Simulation summary

Task: estimate the LDA result for Ca6SeS5 (No. 189).
Answer: electron band mass 0.47 m_e

Q: What does rMS-RPBEl give for NdCu2Ge2 (No. 139)?
A: The cell volume per atom is 17.4 Å³/atom.

Task: estimate the r2SCAN result for Zn3SSeTe (No. 8).
Answer: cell length a 13.42 Å, lattice parameter b 4.054 Å, c 5.701 Å, calculated density 5.140 g cm⁻³, ⟨dNN⟩ 2.411 Å and lattice parameter β (conventional cell) 115.1 degrees

Task: estimate the PBEsol result for Ba3LaO4 (C2/m) (-4.5% biaxial strain in the (001) plane, other dimensions held) (remark: without LO-TO splitting).
Answer: ω_max(Γ) 416 cm⁻¹

Q: What does vdW-DF3-opt1 give for Si2CGe (No. 156) (+0.8% isotropic strain within the (0001) plane)?
A: The density of states N(E) averaged over approximately EF ± 0.2 eV is 0.209 states/eV per atom, the average electron speed at the Fermi level is 4.611 10⁵ m/s, the strain energy per atom is 1.221 meV atom⁻¹ and the average of the two in-plane principal stresses (tension taken as positive) is 1.736 GPa.

Q: What does HSE06 give for MgZn5S2Te4 (No. 156)?
A: The cell volume per atom is 26.6 Å³/atom.

Task: estimate the PBEsol result for Ca2MgS3 (Cc) (on the lattice of Ca2MgSe3) (remark: without LO-TO splitting).
Answer: ω_max(Γ) 250 cm⁻¹

Q: What does DD-RSH-CAM give for BeTe (No. 136)?
A: The computed direct band gap is 3.155 eV.
In experiments on BeTe (F-43m), the smallest direct gap is 4.1 eV (298 K).

Task: estimate the SCAN result for Ba2TiSnO6 (No. 225).
Answer: cell volume per atom 13.4 Å³/atom

Task: estimate the HSE06 result for Ca3MgAg2 (No. 123).
Answer: formation enthalpy -0.20 eV/atom

Q: What does LDA give for Zn3MoN4 (No. 121) (remark: doubtful)?
A: The hole eff. mass (directional harmonic avg.) is 0.787 m_e.

Q: What does evGW0@r2SCAN give for zinc-blende MgSe?
A: The computed electronic band gap is 4.47 eV.
Measurements on MgSe (F-43m) find a band gap of 4.05 eV (zinc blende, 300 K).

Q: What does LDA give for La3Ge (No. 221) (in the unit cell of La3Sn) (remark: doubtful)?
A: The average electron speed at the Fermi level is 3.600 10⁵ m/s.

Q: What does r2SCAN give for AuCu I (under uniaxial strain of +2% in the [100] direction)?
A: The density of states N(E) averaged over approximately EF ± 0.2 eV is 0.275 states/eV per atom, the average electron speed at the Fermi level is 10.26 10⁵ m/s and the uniaxial stress σ (positive in tension) is -0.150 GPa.

Task: estimate the revPBE0 result for Sn4SSeTe2 (R3m) (+1.2% biaxial strain in the (11-20) plane).
Answer: cell volume per atom 30.9 Å³/atom

Q: What does optB86b-vdW+U give for MnNiPdO6 (No. 149)?
A: The electron band mass is 1.66 m_e.

Task: estimate the r2SCAN result for Al7PAs4Sb2 (No. 160) (remark: doubtful).
Answer: phonon thermal conductivity along the c-axis at 300 K 21.08 W m-1 K-1

Task: estimate the PBEsol result for MgScCo3Ni (No. 160).
Answer: cell volume per atom 12.8 Å³/atom

Q: What does r2SCAN give for ZnS (P63mc) (at 10 GPa)?
A: The cell length a is 3.682 Å, the c is 42.14 Å, the calculated density is 4.578 g cm⁻³ and the ⟨dNN⟩ is 2.255 Å.
In experiments on ZnS (wurtzite, P63mc) at ambient pressure, the density is 4.09 g/cm³ (natural mineral).

Q: What does HSE06 give for NiPtSn2 (No. 164)?
A: The Debye temperature ΘD from the average sound velocity is 271.5 K.

Q: What does PBEsol give for Ti2Pt2InBi (I-42d)?
A: The elastic modulus C33 is 188.7 GPa, the elastic modulus C44 is 53.63 GPa, the highest phonon frequency at q = 0 for the cell used in the calculation is 249.6 cm⁻¹, the νH is 0.342, the longitudinal wave speed cL in a polycrystal is 4.244 km/s and the transverse wave speed cT in a polycrystalline solid is 2.081 km/s.

Task: estimate the r2SCAN result for Sr2Sc2O5 (No. 12) (under 5 GPa pressure).
Answer: cell volume per atom 13.5 Å³/atom

Task: estimate the PBEsol result for ordered Sr0.8Ca0.2S (No. 139) (remark: doubtful).
Answer: electron band mass 0.40 m_e

Task: estimate the PET-OMat-S (machine-learned potential) result for KLiSe (No. 129).
Answer: cell volume per atom 24.9 Å³/atom
In experiments on KLiSe (P4/nmm), the volume is 24.62 Å³/atom (diffraction).

Task: estimate the MEAM (force field) result for Nb5Fe (P4/mmm) (+1.6% biaxial strain in the (001) plane) (remark: without LO-TO splitting).
Answer: ω_max(Γ) 210 cm⁻¹

Q: What does PBEsol give for SnGe8Pb3 (No. 25) (under 1 GPa pressure)?
A: The density of states N(E) averaged over approximately EF ± 0.4 eV is 0.173 states/eV per atom.

Q: What does LDA give for Al4Sn (No. 87)?
A: The density of states N(E) averaged over approximately EF ± 0.2 eV is 0.431 states/eV per atom.

Task: estimate the PET-OMat-S (machine-learned potential) result for 33R-SiC (-1.5% isotropic strain within the (0001) plane).
Answer: cell volume per atom 10.2 Å³/atom
Experimentally, unstrained SiC (P3m1) has a volume of 10.34 Å³/atom (diffraction).

Task: estimate the r2SCAN+D3(BJ) result for ordered HfTe0.5Se0.5 (No. 74).
Answer: density of states N(E) averaged over approximately EF ± 0.4 eV 0.579 states/eV per atom, highest phonon frequency at q = 0 for the cell used in the calculation 193.9 cm⁻¹ and mixing enthalpy with respect to P4/nmm HfTe and P4/nmm HfSe 18.84 meV atom⁻¹

Q: What does PET-OMat-S (machine-learned potential) give for AgCu2Ti (No. 119)?
A: The formation enthalpy is 0.04 eV/atom.

Q: What does PET-OMAD-S (machine-learned potential) give for Au2ZnSiS4 (No. 121)?
A: The formation enthalpy is -0.33 eV/atom.

Q: What does rev-vdW-DF2 give for BaSr2I6 (R-3m)?
A: The computed electronic band gap is 3.33 eV.